DFT results

DFT-PBEsol gives the BaMg2Ag2Ga2(10-11) surface (R-3m) (film thickness 3.9 Å) an E_surf of 0.94 J/m2.
PET-OMat-S (machine-learned potential) gives Cu5Al4 (I4/mmm) a cell volume per atom of 13.2 Å3/atom.
r2SCAN+D3(BJ)-ATM gives the point defect Sn_Ga in ScRu2Ga2 (P4/mbm) (1 out of 12) a substitutional energy of 0.97 eV.
DFT-HSE06 gives Co2B (I4/mcm) a density of states within about 0.4 eV of the Fermi energy of 0.237 states/eV per atom, a spin polarization ratio near the Fermi energy of -23.66 % and a maximum atom-resolved spin moment of 1.673 μB. Experiment gives it an ordered moment of 0.81 μB (single crystal, for Co, magnetometry).
SOGGA11 predicts that a neutral Cr vacancy in Ca2CrTaO6 (C2/m) (40-atom cell) (remark: not the ground state) has a calculated max. energy gap near EF of 0.611 eV and a calculated occupied-unoccupied gap of 0.000 eV.
DFT-HSE06 predicts that MnFe3Ni4 (P2/m) has a density of states within about 0.4 eV of the Fermi energy of 0.405 states/eV per atom, a spin polarization ratio near the Fermi energy of -48.42 % and a maximum atom-resolved spin moment of 3.790 μB.
DFT-HSE06 predicts that the point defect Zn_Al in TaW6Al (P4/mmm) (1 out of 4) (remark: doubtful: it includes the strain energy of another functional's geometry) has a substitutional energy of 1.11 eV.
DFT-r2SCAN gives the LaPtPdIn(10-10) surface (P6_3mc) (film thickness 4.0 Å) an electron work function of 3.16 eV.